First-principles data

DFT-PBEsol gives NiAs-type nickel bismuthide a V/N of 18.9 Å³/atom.

r2SCAN+rVV10 predicts that In$_{36}$ReTe$_{18}$Se$_{17}$ [P3m1, no. 156] has a V/N of 31.8 Å³/atom.

DFT (r2SCAN) gives Cs2ZrAs2O8 [Pnma] a V/N of 21.4 Å³/atom.

Measurements on Bi2S3 (Pnma) find a volume of 25.35 Å³/atom (diffraction). r2SCAN+rVV10 predicts that orthorhombic bismuth(III) sulfide has a V/N of 25.1 Å³/atom.

Measurements on InP (F-43m) find a volume of 25.27 Å³/atom (diffraction). DFT (r2SCAN) gives B1 indium(III) phosphide a V/N of 20.7 Å³/atom.

r2SCAN+rVV10 gives Ag2CuTaTe4 [P-42m] a V/N of 29.7 Å³/atom.

DFT (r2SCAN) gives BaMg$_{2}$Cu [Cmcm, no. 63] a V/N of 27.8 Å³/atom.

As measured, V2O5 (Pmmn) has a volume of 12.65 Å³/atom (diffraction). hybrid DFT (HSE06) gives V2O5 [Pmmn] a V/N of 13.8 Å³/atom.